crystal	space group	system	method	remark	result	experimental value
MnMg₅S₆	C2/m, no. 12	-	HSE	-	theoretical energy gap 3.02 eV	-
V₄Ta₂TiZrGe₄	Pmm2, no. 25	-	GGA-PBEsol	-	cell volume per atom 15.2 Å^3/atom	-
C₁₀H₁₈Br₂N₄S₂Sn	P-1, no. 2	+2.4% [010] uniaxial strain	vdW-DF2	doubtful: the cells may differ in a second way, such as a distortion that only some of them made, so their differences needn't come from the stated change	theoretical energy gap 3.41 eV	-
Sc₃S₄	I-43d, no. 220	-	r²SCAN	-	density of electronic states g(E) within roughly 0.4 eV on either side of the Fermi level 0.621 states/eV per atom	-
Ti₃C	Cmcm, no. 63	-	GGA-PBEsol	-	formation energy per atom -0.40 eV per atom	-
B₅PAs₃Sb	R3m, no. 160	+2% (10-10) biaxial strain	HSE	-	cell volume per atom 14.5 Å^3/atom	-
Al₂PtCo₃	Cm, no. 8	-	EAM (force field)	doubtful: it relaxed to a cell whose proportions differ from the given one's by over 8%	bulk modulus B 152 GPa	-
thallium(I) oxide (Tl₂O)	R-3m, no. 166	+0.75% [11-20] uniaxial strain	r2SCAN+D3(BJ)	-	cell volume per atom 22.9 Å^3/atom	unstrained Tl2O (R-3m): volume 22.51 Å³/atom (diffraction)
Ge₂H₄O₂SSe	Pc, no. 7	under 2 GPa	HSE06+D3	-	theoretical energy gap 3.30 eV	-
Mn₂LaGeSi	I4mm, no. 107	-	MS-PBEl	-	cell volume per atom 17.6 Å^3/atom	-
Cu2Ag7	P-31m	-	r²SCAN	-	cell volume per atom 16.1 Å^3/atom	-
Cu2In2SnSb	R3m	on the lattice of Au2In2SnSb	r2SCAN+rVV10	-	theoretical energy gap 0.00 eV	-
Cd₃MgS₄	I-42m, no. 121	-	mBJ	-	theoretical min. direct gap 3.085 eV	-
SrCaAu2F8	I422	-	GGA-PBEsol	-	formation energy per atom -2.31 eV per atom	-
CuCo₂NbTi	P4₂/mnm, no. 136	-	PET-OMat-S (machine-learned potential)	-	bulk modulus B 168 GPa	-
Zr4Ag	C2/m	-	r²SCAN	-	density of electronic states g(E) within roughly 0.2 eV on either side of the Fermi level 1.048 states/eV per atom	-
Li3TaSSe3	R3m	-	LDA	-	cell volume per atom 27.3 Å^3/atom	-
B2 strontium sulfide	-	under 3 GPa	rSCAN	-	theoretical energy gap 2.11 eV	SrS (Fm-3m) at ambient pressure: band gap 4.1 eV (298 K)
Sn₂Si₅C	I-4, no. 82	+3.6% (001) biaxial strain	r²SCAN	-	relative change in the (001) interplanar spacing -3.361 %	-
Ta5TiGa2C2	Amm2	-	GGA-PBEsol	-	Θ_D (elastic) 391.6 K	-
InAlCl₆	C2/c, no. 15	-	r2SCAN+D3(BJ)	-	directionally averaged hole effective mass (harmonic mean) 2.330 m₀	-
Ti₂ScSrBa₂O₉	P-3m1, no. 164	-	MACE-MPA-0 (machine-learned potential)	-	G_H 77.08 GPa; modulus of elasticity (Hill average) 196.3 GPa; stiffness matrix element C11 251.8 GPa; stiffness matrix element C12 93.01 GPa; stiffness matrix element C13 91.39 GPa; stiffness matrix element C33 244.2 GPa	-
Ni₃Pt₃Ti₂	Pmmm, no. 47	+1% [010] uniaxial strain	GGA-PBEsol	-	cell volume per atom 13.1 Å^3/atom	-
ZnIrFe₂	Cmmm, no. 65	↑↑↓	HSE	doubtful	total energy with respect to the ferromagnetically initialised state 109.7 meV per Fe atom	-